Computed values

Within r²SCAN, Hg replacing Zn (HgZn) (6-fold site) in TaZn2 (P6_3/mmc, hexagonal) (1 of 24 replaced) is found to have a lattice constant a of 5.027 Å, a c of 8.084 Å, an average distance from the impurity site to the 6 nearest atoms of 2.600 Å and a relative change in volume per atom of 1.355 %.
Within HSE, Zr replacing Ti (ZrTi) in Ag2Li2S4Ti (I-42m, tetragonal) (1 of 4 replaced) is found to have a lattice constant a of 5.983 Å, a c of 10.92 Å, an average distance from the impurity site to the 4 nearest atoms of 2.403 Å and a relative change in volume per atom of 1.588 %.
Within r²SCAN, Bi replacing Te (BiTe) in stannite Cu2SiTe4Zn (I-42m, tetragonal) (1 of 16 replaced) is found to have a lattice constant a of 5.972 Å, a c of 11.98 Å, an average distance from the impurity site to the 4 nearest atoms of 2.646 Å and a relative change in volume per atom of 0.287 %.
Within r²SCAN, Mo replacing P (MoP) in monazite-type BiO4P (P2_1/c, monoclinic) (1 of 4 replaced) is found to have a lattice constant a of 6.620 Å, a cell parameter along the b axis of 7.316 Å, a c of 7.954 Å, an average distance from the impurity site to the 4 nearest atoms of 1.851 Å and a relative change in volume per atom of 6.326 %.
Within HSE, Sb replacing S (SbS) (next to 1 As and 3 Bi) in AsBi3S6 (Cmc2_1, orthorhombic) (1 of 24 replaced) is found to have a lattice constant a of 10.78 Å, a cell parameter along the b axis of 14.03 Å, a c of 7.227 Å, an average distance from the impurity site to the 4 nearest atoms of 3.096 Å and a relative change in volume per atom of 3.477 %.
Experiment gives MnNi4Y (F-43m) a = 6.972 Å (polycrystal, Debye-Scherrer X-ray diffraction). MnNi4Y (F-43m, cubic) was studied in r²SCAN, where its lattice constant a equals 6.888 Å.
ScTiCu4InGa (P4/mmm) was studied in GGA-PBEsol, where its lattice constant a equals 4.509 Å, its c equals 5.939 Å, its density ρ equals 7.311 g/cm^3, its average nearest-neighbour interatomic distance equals 2.683 Å, its mean nearest-neighbour (NN) distance of indium for a coordination number of 14 equals 2.897 Å and its mean nearest-neighbour (NN) distance of gallium for a coordination number of 14 equals 2.897 Å.
CuIrS2 (P2_1/m, monoclinic) was studied in r²SCAN, where its lattice constant a equals 6.209 Å, its cell parameter along the b axis equals 3.587 Å, its c equals 6.914 Å, its density ρ equals 7.229 g/cm^3, its average nearest-neighbour interatomic distance equals 2.201 Å and its angle β between the conventional lattice vectors a and c equals 107.4 °.
Within r²SCAN, O replacing N (ON) (site 4 of 4) in N7Sc6Y (Immm, orthorhombic) (1 of 14 replaced) is found to have a lattice constant a of 3.213 Å, a cell parameter along the b axis of 4.567 Å, a c of 22.55 Å, an average distance from the impurity site to the 6 nearest atoms of 2.305 Å and a relative change in volume per atom of -0.406 %.
Be replacing Si (BeSi) in CrB-type ScSi (1 of 14 replaced) was studied in r²SCAN, where its lattice constant a equals 3.986 Å, its cell parameter along the b axis equals 9.880 Å, its c equals 3.662 Å, its average distance from the impurity site to the 2 nearest atoms equals 2.257 Å and its relative change in volume per atom equals -0.303 %.
Mn substituting for Co (3-fold site) in Co2AgAl4 (R3m) (1 in 8) was studied in GGA-PBEsol, where its lattice constant a equals 2.779 Å, its c equals 43.94 Å, its average distance from the impurity site to the 3 nearest atoms equals 2.525 Å and its relative change in volume per atom equals 0.506 %.
CdMgTe2 (Cm, monoclinic) was studied in HSE, where its lattice constant a equals 15.28 Å, its cell parameter along the b axis equals 4.612 Å and its c equals 7.964 Å.
Within r²SCAN, Ga replacing Sn (GaSn) (site 2 of 3) in Ge4Si3Sn3 (Imm2, orthorhombic) (1 of 9 replaced) is found to have a lattice constant a of 4.123 Å, a cell parameter along the b axis of 4.120 Å, a c of 29.43 Å, an average distance from the impurity site to the 4 nearest atoms of 2.434 Å and a relative change in volume per atom of -1.598 %.
Bi replacing Sn (BiSn) in Se3Sn2Sr (C2/m, monoclinic) (1 of 10 replaced) was studied in r²SCAN, where its lattice constant a equals 7.519 Å, its cell parameter along the b axis equals 12.99 Å, its c equals 4.332 Å, its average distance from the impurity site to the 6 nearest atoms equals 3.087 Å and its relative change in volume per atom equals 0.941 %.
Within r²SCAN, Ru replacing Ir (RuIr) (next to 6 Ir, 4 Mg and 4 Zr) in Ir3MgZr2 (P4/mmm, tetragonal) (1 of 12 replaced) is found to have a lattice constant a of 3.307 Å, a c of 9.311 Å, an average distance from the impurity site to the 14 nearest atoms of 2.978 Å and a relative change in volume per atom of -0.242 %.
When CrF3O (P41) is measured, a = 5.174, c = 8.921 Å. CrF3O (P4_1, tetragonal) was studied in HSE, where its lattice constant a equals 5.400 Å and its c equals 9.109 Å.
Dy replacing Y (DyY) in PTeY2 (P6_3/mmc, hexagonal) (1 of 16 replaced) was studied in GGA-PBEsol, where its lattice constant a equals 4.054 Å, its c equals 14.04 Å, its average distance from the impurity site to the 6 nearest atoms equals 2.940 Å and its relative change in volume per atom equals 0.166 %.
V substituting for Ta (14-fold site) in Ta6MnAl6 (R-3m) (1 in 24) was studied in r²SCAN (remark: not the ground state), where its lattice constant a equals 5.112 Å, its c equals 27.28 Å, its average distance from the dopant site to its nearest neighbor equals 2.379 Å and its relative change in volume per atom equals -0.556 %.
Within r²SCAN, Al replacing B (AlB) (site 2 of 2) in β-B4HgO7 (1 of 16 replaced) is found to have a lattice constant a of 10.80 Å, a cell parameter along the b axis of 4.428 Å, a c of 4.243 Å, an average distance from the impurity site to the 4 nearest atoms of 1.735 Å and a relative change in volume per atom of 3.117 %.
Sb substituting for Sn (site 2 of 2) in K3AuSn4 (Pmmn) (1 in 16) was studied in r²SCAN, where its lattice constant a equals 6.950 Å, its cell parameter along the b axis equals 12.67 Å, its c equals 6.557 Å, its average distance from the impurity site to the 4 nearest atoms equals 2.989 Å and its relative change in volume per atom equals -0.818 %.
K replacing Cs (KCs) in CsF8Re (P4/nmm, tetragonal) (1 of 4 replaced) was studied in HSE, where its lattice constant a equals 7.857 Å, its c equals 5.402 Å, its average distance from the impurity site to the 12 nearest atoms equals 3.165 Å and its relative change in volume per atom equals -2.716 %.
Al3Co2Ti (P4/mmm, tetragonal) was studied in r²SCAN, where its lattice constant a equals 2.810 Å, its c equals 9.741 Å, its density ρ equals 5.327 g/cm^3, its average nearest-neighbour interatomic distance equals 2.509 Å and its minimum nearest-neighbour distance equals 2.448 Å.
Se substituting for Sb (site 3 of 3) in Ga6AlAs4Sb3 (Cm) (1 in 9) was studied in r²SCAN, where its lattice constant a equals 7.193 Å, its cell parameter along the b axis equals 4.156 Å, its c equals 23.83 Å, its average distance from the impurity site to the 4 nearest atoms equals 2.578 Å and its relative change in volume per atom equals -0.158 %.
Ge3SeSnTe3 (Pm, monoclinic) was studied in r²SCAN, where its lattice constant a equals 7.272 Å, its cell parameter along the b axis equals 4.193 Å and its c equals 7.828 Å.
C replacing N (CN) in AlNO8SiY4 (P2_1/c, monoclinic) (1 of 4 replaced) was studied in HSE, where its lattice constant a equals 7.633 Å, its cell parameter along the b axis equals 10.40 Å, its c equals 10.83 Å, its average distance from the impurity site to the 2 nearest atoms equals 1.838 Å and its relative change in volume per atom equals 0.545 %.
As replacing S (AsS) (site 3 of 3) in PtS3TeZr (P3m1, trigonal) (doped with 3.7% arsenic) was studied in r2SCAN+rVV10, where its lattice constant a equals 3.726 Å, its c equals 11.46 Å, its average distance from the impurity site to the 3 nearest atoms equals 2.502 Å and its relative change in volume per atom equals -0.116 %.
Within HSE, CN4Si2 (Pc, monoclinic) is found to have a lattice constant a of 7.359 Å, a cell parameter along the b axis of 5.481 Å and a c of 4.854 Å.
Within r²SCAN, Ge replacing Si (GeSi) in BaPdSi (P2_13, cubic) (1 of 8 replaced) is found to have a lattice constant a of 6.715 Å, an average distance from the impurity site to the 3 nearest atoms of 2.486 Å and a relative change in volume per atom of 0.549 %.
Within GGA-PBEsol, Cu replacing Fe (CuFe) in Fe2NpSi2 (I4/mmm, tetragonal) (1 of 10 replaced) is found to have a lattice constant a of 3.892 Å, a c of 9.413 Å, an average distance from the impurity site to the 4 nearest atoms of 2.310 Å and a relative change in volume per atom of 0.653 %.
Sc4RhGa3 (P4/mmm) was studied in r²SCAN, where its lattice constant a equals 3.314 Å, its c equals 13.21 Å, its density ρ equals 5.630 g/cm^3, its average nearest-neighbour interatomic distance equals 2.855 Å and its minimum nearest-neighbour distance equals 2.802 Å.
TiRuNiAl (F-43m) was studied in r²SCAN, where its lattice constant a equals 5.959 Å.
Within r²SCAN, Co replacing Ni (CoNi) (site 4 of 4) in Ni12Pt2Si7 (P-6, hexagonal) (doped with 8.33% cobalt) is found to have a lattice constant a of 9.926 Å, a c of 2.764 Å, an average distance from the impurity site to the 13 nearest atoms of 2.549 Å and a relative change in volume per atom of -0.131 %.